Computed values

| Crystal | Symmetry | Method | Volume [A^3/atom] | expt. |
|---|---|---|---|---|
| monoclinic In2GaAl4PAs6 | Cm | DFT (PBE) | 25 | - |
| TiVO4 | I-4m2 | MACE-MPA-0 (machine-learned potential) | 12 | - |
| pyrite-type ZnSe2 | Pa-3 | PET-MAD-S 1.6 (machine-learned potential) | 21 | - |
| YCu | Pm-3m | DFT (PBEsol) | 20 | - |
| cubic Au | Fm-3m | MACE-MPA-0 (machine-learned potential) | 18 | volume = 16.96 Å³/atom (diffraction) |
| monoclinic Al2In4N3P3 | Cm | DFT (PBE) | 19 | - |
| Ti2ZrCN2 | I4mm | DFT (PBEsol) | 10 | - |
| monoclinic Na3BS3 | C2/c | DFT-LDA | 19 | volume = 20.90 Å³/atom (diffraction) |
| tetragonal Sc3Y2N5 | I4/mmm | PET-MAD-S 1.6 (machine-learned potential) | 13 | - |
| monoclinic YTaSe6 | Pm | r2SCAN+D3(BJ) | 24 | - |
| tetragonal Cs2TiBrICl4 | I4mm | optB88-vdW | 32 | - |
| beta-brass (CuZn) | - | PET-OMat-S (machine-learned potential) | 13 | volume = 12.77 Å³/atom (diffraction) |
| monoclinic MgInAl10 | C2/m | DFT (PBE) | 18 | - |
| Ga6Al5InAs3Sb9 | Cm | r2SCAN meta-GGA | 28 | - |
| PdPb2 | I4/mcm | MACE-MPA-0 (machine-learned potential) | 24 | volume = 22.95 Å³/atom (diffraction) |
| rhombohedral Zr2CSe | R-3m | PET-MAD-S 1.6 (machine-learned potential) | 17 | - |
| rhombohedral Cd2SSe | R3m | Stillinger-Weber (force field) | 26 | - |
| WMoSe4 | C2/m | CHGNet 0.3.0+D3(BJ) (machine-learned potential) | 20 | - |
| monoclinic ZrTiO4 | P2_1 | DFT (PBE) | 11 | - |
| triclinic Co3RhAg2Cu2 | P1 | DFT (PBEsol) | 13 | - |
| rhombohedral LiCuHBr | R3m | DFT (PBE) | 17 | - |
| hexagonal close-packed Al | - | DFT (PBEsol) | 16 | Al (Fm-3m): volume = 16.60 Å³/atom (diffraction) |
| Y2TiNiO6 | P21/c | SevenNet-0 (machine-learned potential) | 11 | - |
| rhombohedral ZrNCl | R-3m | PET-OMAD-S+D3(BJ) (machine-learned potential) | 16 | volume = 17.29 Å³/atom (diffraction) |